Calculated properties

Compound, Space group, Functional, Cell volume per atom [A^3/atom], measured
Li4CuAgSb2, "P2/m, monoclinic", r²SCAN+rVV10, 18.7, -
NiPt3H2, "P-3m1, trigonal", r2SCAN meta-GGA, 10.5, -
CoFe2Te3, "Pmmn, orthorhombic", r2SCAN meta-GGA, 26.1, -
Tl2CuZnScTe4, "R3m, rhombohedral", r2SCAN meta-GGA, 30.0, -
Y3BiMgSe3, "Pm-3m, cubic", DFT (PBEsol), 25.1, -
SnMo2O8, C2, vdW-DF3-opt2, 12.9, -
Na3Te2Br, R-3c, r²SCAN+rVV10, 30.6, -
β-GaSe, -, vdW-DF-cx, 24.4, volume 24.13 Å³/atom (diffraction)
LiLuSi, "F-43m, cubic", r2SCAN meta-GGA, 18.6, -
Hf3WN6, Ia-3, r2SCAN meta-GGA, 12.2, -
BeMn(BO3)2, "R-3, rhombohedral", r²SCAN+U, 7.7, -
NiPS, "Pbcn, orthorhombic", HSE06+D3, 14.9, NiPS (P213): volume 14.16 Å³/atom (diffraction)
SrMoO4, "P21/c, monoclinic", r²SCAN+U, 15.6, SrMoO4 (I41/a): volume 14.59 Å³/atom (diffraction)
OsBeGe, "P3112, trigonal", r2SCAN meta-GGA, 12.2, -
alpha-ZrNI, Pmmn, rev-vdW-DF2, 24.3, -
AgGaSi2P4, "I-4, tetragonal", r2SCAN meta-GGA, 19.5, -
LiPt2Sn3, P63/mmc, r2SCAN meta-GGA, 19.1, -
Li2ZnGa2O5, "Cmc21, orthorhombic", HSE06 hybrid DFT, 10.9, -
Hf3Co3SnSb2, Imm2, r2SCAN meta-GGA, 18.4, -
AuSi2Sb3, Cc, r2SCAN meta-GGA, 28.1, -
GaAlF6, "R32, rhombohedral", r2SCAN meta-GGA, 11.1, -
Sc2WB6, "Pbam, orthorhombic", r2SCAN meta-GGA, 9.8, -
K4GeTe4, "P-43n, cubic", r²SCAN+rVV10, 38.8, -
Zr3C2Bi, "P63/mmc, hexagonal", r2SCAN meta-GGA, 16.8, -